First-principles data

FeNiZr$_6$ in I4/mmm; r2SCAN; net moment: 0.2 μB/atom
CrPdPtRh in P4mm, +3% (100) biaxial strain; r2SCAN; density of states within about 0.4 eV of the Fermi level: 0.853 states/eV per atom; largest spin moment on one atom: 2.934 μB; energy relative to the unstrained cell: 31.95 meV/atom; mean in-plane stress, positive in tension: 11.36 GPa
Hf2PtNiSi4 in Pm, -1.5% biaxial strain in the (001) plane; PBEsol; computed band gap: 0.0 eV
BeCu2PbSe4 in Fmm2; mBEEF; density of states within about 0.4 eV of the Fermi level: 0.430 states/eV per atom
Mg$_4$S$_2$SeTe in P3m1; PBEsol; volume: 26 Å³/atom
AuPd$_2$Sn in P4/mmm; PET-OMat-S (machine-learned potential); elastic constant C44: 46.67 GPa; Poisson's ratio (Hill average): 0.398; longitudinal speed of sound in a polycrystal: 3.698 km/s; transverse speed of sound in a polycrystal: 1.524 km/s; elastic Debye temperature: 198.5 K
Fe$_3$LaO$_4$ in Pm$\bar{3}$n, lattice parameters set to LaAg$_3$O$_4$ values; PBEsol+DMFT; largest lasting moment of a d shell in the paramagnet: 3.688 μB; largest instantaneous moment of a d shell: 3.739 μB
Ba$_2$O$_5$W in Pnma; CAM-B3LYP; computed smallest direct gap: 7.558 eV; vs measured: band gap 3.9 eV (powder, UV-vis diffuse reflectance)
Al$_2$Co$_6$Mg$_3$Si in Immm; r2SCAN; volume: 12 Å³/atom
NaCl-type cobalt mononitride; WC; net moment: 0.1 μB/atom
MoB in I41/amd, +3% uniaxial strain along [001], other dimensions held; r2SCAN; mean distance to the nearest neighbour: 2.096 Å; shortest distance from B to its first shell of neighbours: 1.872 Å; longest distance from B to its first shell of neighbours: 1.872 Å
BC$_2$Sc$_2$ in I4/mmm, +1.5% (001) biaxial strain; r2SCAN; volume: 12 Å³/atom
Cd4SnSe5 in I-4; SCAN+rVV10 (remark: doubtful); hole mass (harmonic mean over directions): 5.739 m_e
C$_{14}$H$_{24}$Pb$_2$ in C2/m; r2SCAN+rVV10+SOC; computed band gap: 4.5 eV
GeIn2S4 in I-4m2; optB88-vdW; density of states within about 0.2 eV of the Fermi level: 0.174 states/eV per atom
Sc4PSeS2 in P2/m, +1% biaxial strain in the (100) plane; r2SCAN; longest distance from Se to its first shell of neighbours: 2.753 Å; strain normal to the (100) plane: -0.844 %
CsPZn in P$\bar{6}$m2, -2.4% strain along [1$\bar{1}$00], no Poisson relaxation; r2SCAN (remark: doubtful); mean electron mass: 0.57 m_e
N$_4$Sc$_2$Zr$_3$ in P$\bar{3}$m1; PBEsol; reflectance at 589 nm: 43.81 %; refractive index at 589 nm: 1.627; extinction coefficient at 589 nm: 2.164; refractive index at 193 nm: 2.190; extinction coefficient at 193 nm: 1.710
Bi$_8$Te$_3$ in R$\bar{3}$m; SevenNet-0+D3(BJ) (machine-learned potential); volume: 34 Å³/atom
wurtzite aluminum monophosphide, -2.25% biaxial strain parallel to (0001), zero out-of-plane strain; LDA; lowest optical phonon at the zone centre (negative if imaginary): 91.69 cm⁻¹; mean electronic relative permittivity: 8.423; long-wavelength refractive index (mean over directions): 2.902; birefringence (extraordinary less ordinary index): 0.081; vs measured: unstrained AlP (F-43m): electronic permittivity 7.54, refractive index 3.03 (near the band-gap wavelength)
BrCl$_5$Cs$_2$Mn in I4mm, ferromagnetic alignment; HSE12s; computed band gap: 1.6 eV
IrPb in P6$_3$/mmc; r2SCAN; energy of formation: 0.2 eV/atom
ScMnGe in P4/nmm; SevenNet-l3i5 (machine-learned potential); volume: 17 Å³/atom
AlCo$_3$W$_2$ in P4/mmm, lattice parameters set to Ti$_2$Co$_3$Al values; vdW-DF-C09; density of states within about 0.2 eV of the Fermi level: 1.332 states/eV per atom; spin polarisation near the Fermi level: -30.16 %; largest spin moment on one atom: 1.287 μB